Calculated properties

Crystal; Space group; System; Functional; Remark; Result; observed
CuMgP; P4/nmm; -; r²SCAN; -; ΔHf -0.5 eV atom⁻¹; -
Sn2Pd9Hf; P4/mmm; point defect Bi_Sn, 1 of 4 replaced; r²SCAN+D3(BJ)-ATM; -; electronic density of states near the Fermi level (within about 0.4 eV) 0.250 states/eV per atom; -
Ge4Si5C3; P3m1; point defect V_Si× (site 2 of 5), 48-atom cell, μi = μi(pure element); r²SCAN+D3(BJ)+SOC; doubtful: it includes the strain energy of another functional's geometry; formation energy E_f 3.1 eV; -
AlInSc; P-6m2; point defect In_Sc×, 36-atom supercell; HSE06; -; electronic density of states near the Fermi level (within about 0.4 eV) 0.364 states/eV per atom; -
Cu2Ag7(100) surface; C2/m; t_film = 4.3 Å; HSE12s; -; computed band gap Eg 0.0 eV; -
GaNi4Ta(010) surface; C2/m; t_film = 15.5 Å; HSEsol; -; work function Φ 4.7 eV; -
Y2CuTe; Cmcm; (110) surface, 7.9 Å film; PBEsol; -; work function Φ 3.0 eV; -
YGe2NbO6; Amm2; -; LDA; -; me* 0.69 m0; -
CdHg4SSe4; Imm2; neutral Se vacancy (site 2 of 4), 30-atom cell, from the pure elements; r²SCAN; -; formation energy E_f 1.9 eV; -
MgAl2O4 spinel; Fd-3m; Ti substituting for Mg, 1 in 8; evGW0@r²SCAN; -; "computed maximum gap around the Fermi energy 5.284 eV; computed E_LUMO − E_HOMO 3.024 eV"; -
Sn3GeSi2; Cm; point defect In_Sn (site 2 of 6), 1 of 18 replaced; LDA; -; computed E_LUMO − E_HOMO 0.000 eV; -
Bi6Se2S4Te3; Cm; -; HSEsol; doubtful: it includes the strain energy of another functional's geometry; alloy formation enthalpy from the R3m parent compounds Bi2Se2Te and Bi2S2Te 3.914 meV per atom; -
WTi2VC4; -; (11-20) film, about 8 Å thick, with Nb for the outermost Ti; HSE06; -; work function Φ 4.2 eV; -
Sn7MgO8; Amm2; nanosheet, 2-layer; rMS-RPBEl; doubtful; EA 2.7 eV; -
Ga7As2Sb5; Cm; Sn substituting for Sb (site 5 of 5), 1 in 15; WC; doubtful: it includes the strain energy of another functional's geometry; ΔE_sub 0.6 eV; -
GaRhMg2; P6_3/mmc; point defect Ga_Rh×, 32-atom cell, μi = μi(pure element); MS-B86bl; doubtful: it includes the strain energy of another functional's geometry; formation energy E_f 0.7 eV; -
Nb5Ba2O9; P4/mmm; point defect Ta_Nb (5-fold site), 1 of 10 replaced; r²SCAN; -; ΔE_sub 0.0 eV; -
B19 IrW(110) surface; Pmma; t_film = 10.5 Å; vdW-DF-C09; -; electronic density of states near the Fermi level (within about 0.2 eV) 0.815 states/eV per atom; -
Cu3Pt3Co(11-20) surface; R3m; t_film = 4.0 Å; r²SCAN; -; specific surface energy 2.0 J/m2; -
CrB4; Immm; -; r²SCAN; -; "lattice constant a 2.849 Å; b-axis lattice constant 4.732 Å; lattice constant c 5.461 Å"; a = 2.866, b = 4.744, c = 5.477 Å (diffraction, on the paper's own axes)
Ni3Si(100) surface; I4/mmm; t_film = 7.0 Å; r²SCAN; -; work function Φ 4.8 eV; -
W4C3(11-20) surface; R-3m; t_film = 7.5 Å; r²SCAN+rVV10; -; electronic density of states near the Fermi level (within about 0.2 eV) 0.439 states/eV per atom; -
Cs6Cd6SCl11Br6; C2/m; -; revTPSS; -; "computed maximum gap around the Fermi energy 0.705 eV; computed E_LUMO − E_HOMO 0.705 eV"; -
RuB2; Pmmn; point defect Al_B, 1 of 16 replaced; HISS; -; electronic density of states near the Fermi level (within about 0.4 eV) 0.132 states/eV per atom; -
CrCuBaTe3(010) surface; P2_1/m; t_film = 10.5 Å; r²SCAN+rVV10; doubtful: it includes the strain energy of another functional's geometry; specific surface energy 0.7 J/m2; -
Hf2TiSSe5; P3m1; As substituting for S, 1 in 4; r²SCAN+D3(BJ); -; "lattice constant a 3.667 Å; lattice constant c 18.14 Å; average bond length at the dopant site (3 nearest neighbors) 2.643 Å; volumetric strain based on volume per atom -0.833 %"; -
NbSr2O4; I4/mmm; point defect In_Nb, 1 of 5 replaced; BEEF-vdW; doubtful: it includes the strain energy of another functional's geometry; ΔE_sub 2.1 eV; -
La3Se2S; P-3m1; point defect I_S, 1 of 4 replaced; vdW-DF3-opt1; -; electronic density of states near the Fermi level (within about 0.4 eV) 0.632 states/eV per atom; -
LuLiS2; I4_1/amd; -; PET-OMAD-S (machine-learned potential); -; "stiffness matrix element C44 18.72 GPa; Poisson's ratio (Hill) 0.295; polycrystalline longitudinal sound velocity 4.251 km/s; aggregate shear-wave velocity VS 2.293 km/s; θD^el 286.8 K"; -
W2NbTaC3; R3m; point defect B_C (site 3 of 3), 1 of 12 replaced; HSE06; -; electronic density of states near the Fermi level (within about 0.4 eV) 0.334 states/eV per atom; -
SnHf3O8; P2; point defect P_O (site 1 of 4), 1 of 16 replaced; r²SCAN; -; "total spin magnetic moment of the cell 1 μB; maximum local spin moment 0.185 μB"; -
HfSrO3; Cmcm; point defect Ba_Sr (8-fold site), 1 of 8 replaced; HSE06; -; ΔE_sub 0.1 eV; -